Computed values

Ir₂Cr (Pnma)
functional: r²SCAN+SOC
orbital moment μL of Cr for b-axis magnetisation: 0.064 μB
orbital contribution to the Cr magnetic moment with spins oriented along the a axis: 0.080 μB

TbRbCs₂Cl₆ (P2₁/c)
functional: r²SCAN+rVV10
first-neighbor distance r(Tb–Cl): 2.64 angstrom
first-neighbor distance r(Rb–Cl): 3.13 angstrom
first-neighbor distance r(Cs–Cl): 3.45 angstrom

Ag2AlAsS4 (P1)
functional: DFT-r2SCAN
C24: 7.4 GPa
C25: 1.1 GPa
C26: -3.1 GPa
C34: 11.2 GPa
C35: 1.0 GPa
C36: 0.9 GPa

Ga₃Ni₄La₂ (Cmce)
functional: DFT-r2SCAN
unscreened Drude plasma energy: 2.63 eV
minimum unscreened ħω_p over polarizations: 2.39 eV
lowest plasmon energy: 13.62 eV
localised surface plasmon Q factor (−ε1/ε2) for 633 nm light: 0.06
αs (opaque sample): 42 %
visible light transmission (VLT) through a 10 nm film: 23 %

NH₄LiSO₄ (lithium ammonium sulfate) (Pna2₁)
functional: DFT-r2SCAN
theoretical density: 1.92 g cm⁻³
expt.: density = 1.896 g/cm³ (II, 298 K, X-ray)

V₅MnO₁₂ (C2)
functional: r²SCAN+U
magnetic moment on the manganese atom: 4.08 μB

Rh₂Ni₃Co₂ (C2/m)
functional: DFT-r2SCAN
Drude plasma energy ħΩ_p: 4.42 eV
rms Fermi velocity ⟨v_F²⟩^(1/2): 2.96 ×10⁵ m/s
product of electrical resistivity ρ and carrier mean free path λ: 9.54 ×10⁻¹⁶ Ω m²
smallest principal plasma frequency: 4.34 eV
maximum plasma energy ħω_p: 4.50 eV
product of resistivity and electron mean free path along the most favourable axis: 9.12 ×10⁻¹⁶ Ω m²

Ga₂MgSc₃ (P-3m1)
functional: DFT-r2SCAN
formation energy from the elements: -0.47 eV/atom

ZrAuBa₂S₅ (Cmc2₁)
functional: r²SCAN+rVV10
formation energy from the elements: -1.70 eV/atom

C₁₂H₈FeMoN₂O₄ (P2₁/m)
functional: r²SCAN+rVV10
depth of the opposite-spin VBM below the overall VBM: 1.40 eV
width of the fully spin-polarized energy window above the CBM: 0.18 eV

Y6P5Te (C2/m)
functional: DFT-r2SCAN
maximum ρλ over the transport axes: 38.7 ×10⁻¹⁶ Ω m²

Pd₇ZrAs₂ (I4/mmm)
functional: DFT-r2SCAN
per-atom electron population of the occupied Zr(4d) states: 2.7
barycentre of the filled part of the Zr 4d band referenced to the Fermi energy: -3.52 eV
per-atom electron population of the occupied Pd(4d) states: 9.2
barycentre of the filled part of the Pd 4d band referenced to the Fermi energy: -3.57 eV
per-atom electron population of the occupied As(4s) states: 1.6
barycentre of the filled part of the As 4s band referenced to the Fermi energy: -12.24 eV

Cu₄Sc₂YGe₂Si₂ (Immm)
functional: DFT-r2SCAN
per-atom electron population of the occupied Ge(4s) states: 1.4
barycentre of the filled part of the Ge 4s band referenced to the Fermi energy: -9.14 eV
per-atom electron population of the occupied Ge(4p) states: 3.2
barycentre of the filled part of the Ge 4p band referenced to the Fermi energy: -3.08 eV
per-atom electron population of the occupied Si(3p) states: 3.5
barycentre of the filled part of the Si 3p band referenced to the Fermi energy: -3.40 eV

Cu₂AgRb₃F₉ (P-3m1)
functional: DFT-r2SCAN
formation energy from the elements: -2.28 eV/atom

C₅H₂AgN₅ (Pna2₁)
functional: r²SCAN+rVV10
mean atomic volume: 10.9 Å³ per atom
expt.: volume = 11.44 Å³/atom (293 K, diffraction)

Mg₂Ca₂Sr (P2₁/m)
functional: DFT-r2SCAN
C44: 2.6 GPa
C55: 19.0 GPa
C66: 18.9 GPa
C15: 0.1 GPa
C25: 0.0 GPa
C35: -0.2 GPa